Calculated properties

## phenacite (Be2O4Si)
optB88-vdW results
isotropic shear modulus: 97.1 GPa
isotropic Young's modulus: 247 GPa
isotropic Poisson's ratio: 0.272
elastic constant C11: 314 GPa
elastic constant C12: 135 GPa
elastic constant C13: 86.6 GPa
experiment: shear modulus 98.9 GPa (phenacite, single crystal, 298 K, isotropic average), C11 341.9 GPa (phenacite, single crystal, 298 K), C12 148 GPa, C13 136 GPa